Calculated properties

DFT-r2SCAN run on CaLaRuCu in Amm2 finished: V/N = 23 A^3/atom
DFT-r2SCAN run on K3WS4 in I-43m finished: V/N = 28 A^3/atom
DFT-r2SCAN run on Mg3CdTe4 in P-43m finished: V/N = 34 A^3/atom
DFT-HSE06 run on YGe3 in Cmcm, No. 63 finished: V/N = 21 A^3/atom
SCAN run on PdZr2Sb3 in P-4m2, No. 115, -1.5% equibiaxial strain in (001) finished: V/N = 22 A^3/atom
vdW-DF2 run on Mo2TiWS8 in P-6m2, No. 187 finished: V/N = 20 A^3/atom
B3LYP run on LiNaTeO4 in I-4, No. 82 finished: V/N = 17 A^3/atom
MACE-MPA-0 (machine-learned potential) run on Gd2Co2Si3Ge3 in C2 finished: V/N = 17 A^3/atom
HSE12 run on Zr4TiHf3N2 in Fmmm, No. 69 finished: V/N = 18 A^3/atom
HSEsol run on ordered Ge0.1Si0.9 in R3m, No. 160 finished: V/N = 20 A^3/atom
vdW-DF2 run on Sn3ZrSSe7 in P3m1, No. 156 finished: V/N = 29 A^3/atom
PET-MAD-S 1.6 (machine-learned potential) run on TlLiNa2I4 in Cmmm, No. 65 finished: V/N = 34 A^3/atom
DFT-PBEsol run on stannite SnCu2MgS4 finished: V/N = 20 A^3/atom
PET-OMat-S (machine-learned potential) run on InRh2Li in Fm-3m, No. 225 finished: V/N = 15 A^3/atom
DFT-r2SCAN run on PbCl2 in P21/m, No. 11, +0.5% equibiaxial strain in (100) finished: V/N = 30 A^3/atom [expt.: unstrained PbCl2 (Pnma): volume = 25.91 Å³/atom (diffraction)]
DFT-PBEsol run on Ag3Zr2 in P4/nmm, No. 129 finished: V/N = 19 A^3/atom